Simulation summary

Task: estimate the PBEsol result for GaPO<sub>4</sub> (space group No. 82).
Answer: formation enthalpy -2.2 eV per atom
Experiment gives GaPO4 (trigonal, P3121) a formation enthalpy of -1413 kJ/mol, or -2.441 eV/atom.

Q: What does SevenNet-l3i5 (machine-learned potential) give for ScSeO<sub>3</sub>Cl (space group No. 11)?
A: The formation enthalpy is -1.9 eV per atom.

Q: What does rVV10 give for MnS<sub>2</sub> (space group No. 166) (+3.6% biaxial strain in the (0001) plane)?
A: The average DOS within approximately ±0.2 eV of the Fermi level is 0.289 states/eV per atom, the average band velocity magnitude at E<sub>F</sub> is 1.890 10⁵ m/s, the spin polarisation near the Fermi level is -65.36 %, the maximum local spin moment is 2.947 Bohr magnetons, the strain energy per atom is 18.13 meV per atom and the mean in-plane stress (negative in compression) is 4.084 GPa.
Experiment gives unstrained MnS2 (Pa-3) an ordered moment of 5 μB (for Mn, 4.2 K).

Task: estimate the HSE06 result for Ni<sub>4</sub>In<sub>7</sub>Sn (space group No. 215) (remark: doubtful).
Answer: average DOS within approximately ±0.4 eV of the Fermi level 0.368 states/eV per atom and alloy formation enthalpy from the Fm-3m parent compounds NiSn<sub>2</sub> and NiIn<sub>2</sub> -7.315 meV per atom

Task: estimate the PBEsol result for MgAgBi (space group No. 186).
Answer: average DOS within approximately ±0.2 eV of the Fermi level 0.238 states/eV per atom, arithmetic mean of the Voigt and Reuss shear moduli 11.28 GPa, isotropic Young's modulus in the Voigt–Reuss–Hill (VRH) scheme 31.68 GPa, elastic stiffness constant C<sub>11</sub> 77.67 GPa, elastic stiffness constant C<sub>12</sub> 60.16 GPa and elastic stiffness constant C<sub>13</sub> 36.17 GPa

Task: estimate the r2SCAN+D3(BJ)-ATM result for Mg<sub>2</sub>CuInS<sub>4</sub> (space group No. 121) (remark: doubtful).
Answer: direction-averaged hole mass m<sub>h</sub> (harmonic mean) 0.809 m_0

Q: What does r2SCAN give for Sn2Pb3Si3 (space group Cmm2) (remark: without LO-TO splitting)?
A: The highest phonon wavenumber at q = 0 (without LO–TO splitting) is 368 cm-1.

Q: What does r2SCAN give for Al4PSb3 (space group P-4m2)?
A: The ρ<sub>calc</sub> is 3.878 g/cm³, the mean nearest-neighbour (NN) spacing is 2.577 Å, the unit-cell parameter a is 4.245 Å, the cell length c is 11.98 Å and the ⟨d⟩ from the Al site to its 4 NNs is 2.600 Å.

Q: What does HSE06 give for Nb<sub>4</sub>Co<sub>3</sub>Ir<sub>5</sub> (space group No. 10) (remark: doubtful)?
A: The volume is 15 Å³/atom.

Q: What does PET-OMAD-S (machine-learned potential) give for PdAs<sub>2</sub> (space group No. 15)?
A: The volume is 20 Å³/atom.
As measured, PdAs2 (Pa-3) has a volume of 17.87 Å³/atom (diffraction).

Task: estimate the PBEsol result for Nb<sub>3</sub>Co<sub>4</sub>Zn (space group No. 166).
Answer: elastic stiffness constant C<sub>13</sub> 149.7 GPa, elastic stiffness constant C<sub>33</sub> 308.4 GPa, elastic stiffness constant C<sub>44</sub> 18.90 GPa, maximum local spin moment 1.191 Bohr magnetons, polycrystalline Poisson's ratio ν (Hill average) 0.412 and polycrystalline longitudinal elastic wave velocity v<sub>l</sub> 5.326 km/s

Q: What does EAM (force field) give for CoPt<sub>4</sub>Ni (space group No. 123) (+0.75% uniaxial strain along [100])?
A: The volume is 14 Å³/atom.